First-principles data

At the HSE06@PBE level, Ge2SSe (P21/m) shows a calculated smallest direct gap of 1.692 eV. Measurements on Ge2SSe (alloy, Pnma) find a smallest direct gap of 1.38 eV (polarised absorption and photoreflectance). According to PBE, a slab model of the (001) surface of rubidium bromide (thickness ≈ 10 Å) has an electron affinity of 1.55 eV. At the LDA level, AlBAsSb (R3m) (remark: doubtful: it includes the strain energy of another functional's geometry) shows an energy of formation of 0.35 eV per atom. According to PET-OMAD-S (machine-learned potential), In3Al3AsP5 (Cm) has a shear modulus (Hill average) of 33.67 GPa, a Young's modulus (Hill average) of 87.18 GPa, a highest zone-centre vibration of the computed cell of 432.3 cm⁻¹, an energy of mixing from InAlAs2 and InAlP2 in the Cm structure of 3.005 meV/atom, a Poisson's ratio (Hill average) of 0.294 and a Vickers hardness (empirical estimate) of 5.085 GPa. At the PBEsol level, Ba3Pd6P3SbAs2 (Cm) shows a density of 7.332 g/cm³, a mean distance to the nearest neighbour of 2.637 Å, a lattice constant a of 13.07 Å, a lattice constant b of 6.087 Å, a lattice constant c of 8.377 Å and a β of the conventional cell of 106.0 °. At the PBEsol level, the neutral tungsten vacancy (V_W) in WSiC2 (P63mc) (32 atoms/cell) shows a mean outward shift of the defect site's first shell of neighbours of 0.158 Å and a largest shift of a host atom of 0.509 Å. According to revTPSS, hydrogen incorporated on the oxygen sublattice (H_O) (next to 2 Fe) in barium iron tantalate (P4/mmm) (16.7% H substitution) has a density of states within about 0.4 eV of the Fermi level of 0.133 states/eV per atom and a spin polarisation near the Fermi level of -47.91 %. According to r2SCAN, the neutral scandium vacancy (V_Sc) (site 1 of 2) in ordered Sc0.75Al0.25N (R-3m) (32 atoms/cell) has a mean outward shift of the defect site's first shell of neighbours of 0.111 Å and a largest shift of a host atom of 0.112 Å. At the PBEsol level, Mg8Te3SSe4 (R-3m) shows a transverse speed of sound in a polycrystal of 2.993 km/s and an elastic Debye temperature of 352.4 K. At the PBE+U level, ScCu2InO4 (C2/m) shows a calculated smallest direct gap of 1.612 eV. At the PBE level, the neutral arsenic vacancy (V_As) (site 3 of 3) in Al7P4As3 (R3m) (42 atoms/cell) (remark: doubtful) shows a net spin moment of the cell of 0.111 μB and a largest spin moment on one atom of 0.005 μB. According to WC, a (110) slab of zinc-blende aluminum nitride (7.7 Å thick layer) (remark: doubtful: it includes the strain energy of another functional's geometry) has a surface energy of 2.48 J/m². At the revPBE level, the (010) surface of Ta2O5 (Pmmn) (6.6 Å film) shows an ionization potential of 5.20 eV. According to PBE+D3(BJ), a 2D sheet of vanadium diselenide (P-3m1) (2 ML) has a mean distance to the nearest neighbour of 2.473 Å, a height between the outermost atoms of 9.190 Å and a mean spacing of the layers of 6.011 Å. At the r2SCAN+rVV10 level, neutral molybdenum on the niobium site (Mo_Nb) in NbMoSe4 (P-6m2) (24 atoms/cell) shows a density of states within about 0.4 eV of the Fermi level of 0.332 states/eV per atom. At the RPBE level, a slab model of the (001) surface of In2Sn (t_film ≈ 7 Å, surface ∥ parent {110}_tet) shows a work function of 3.86 eV. At the r2SCAN level, a (010) slab of silver copper sulfide (Cmcm) (13.4 Å thick layer) shows a calculated band gap of 0.54 eV. Experiment gives bulk AgCuS (room-temperature orthorhombic (beta), Cmc21) a band gap of 1.25 eV (powder, 300 K, diffuse reflectance). According to PBE, a (100) slab of gamma′-Cu3Al (6.4 Å thick layer) has a surface energy of 1.28 J/m². According to PBEsol, a (100) slab of Ge3C (P-4m2) (9.1 Å thick layer) has a mean distance to the nearest neighbour of 2.142 Å, a distance between the film's outermost nuclei of 8.639 Å and a shortest distance between two atoms of 1.925 Å. At the HSE06@PBE level, SrZrO2 (R3m) shows a calculated smallest direct gap of 1.212 eV. At the PBE level, zinc-blende magnesium selenide shows a lattice constant a of 5.992 Å, a density of 3.189 g/cm³, a mean distance to the nearest neighbour of 2.595 Å and a mean distance from Se to its 4 nearest neighbours of 2.595 Å. When MgSe (rock salt, Fm-3m) is measured, the density is 4.2 g/cm³. At the LDA level, a 2D sheet of α-stannous oxide (1-layer) shows an ionization potential of 5.65 eV. Experimentally, SnO (P4/nmm) has an ionisation energy of 4.65 eV (film, p-type, measured in air, photoelectron spectroscopy in air). At the PBE level, a (010) slab of Fe5Ni (Cmmm) (6.0 Å thick layer) shows a density of states within about 0.2 eV of the Fermi level of 1.194 states/eV per atom, a spin polarisation near the Fermi level of -67.70 % and a largest spin moment on one atom of 2.753 μB. According to PBE, the neutral germanium vacancy (V_Ge) (site 2 of 3) in ordered Ge0.75Si0.25 (P-1) (32 atoms/cell) has a calculated gap between filled and empty levels of 0.000 eV. According to r2SCAN, a (100) slab of TiCoNiSi6 (I4mm) (3.6 Å thick layer) has a work function of 4.73 eV. According to PET-OMat-S (machine-learned potential), Sn2Si5C5 (Cm) has a volume of 18.2 Å³ per atom. According to PBE+D3(BJ), neutral interstitial oxygen (O_i) in bismuth indate (R32) (30-atom simulation cell, with respect to the elemental phases) (remark: doubtful: it includes the strain energy of another functional's geometry) has a defect formation energy of 0.75 eV. At the PBEsol level, a (101) slab of SrCo2P2 (I4/mmm) (3.5 Å thick layer) shows a surface energy of 1.39 J/m². According to PBE, lead incorporated on the indium sublattice (Pb_In) (4-fold site) in InGaS3 (P1) (substituted fraction x = 1/6) (remark: doubtful: the moment doesn't fit the electron count, so bands are partly filled on this k-mesh) has a net spin moment of the cell of 0.667 μB and a largest spin moment on one atom of 0.126 μB. According to PBE, VNbCN (P3m1) has a lattice constant a of 2.912 Å, a lattice constant c of 5.518 Å, a density of 6.961 g/cm³, a mean distance to the nearest neighbour of 2.145 Å and a shortest distance between two atoms of 2.110 Å. At the PW91 level, a (111) film of Co (about 14 Å thick, with Pt for the outermost Co) shows a work function of 5.30 eV. According to PBE, a (11-20) slab of PbSnTe2 (R-3m) (4.5 Å thick layer) has an ionization potential of 4.42 eV.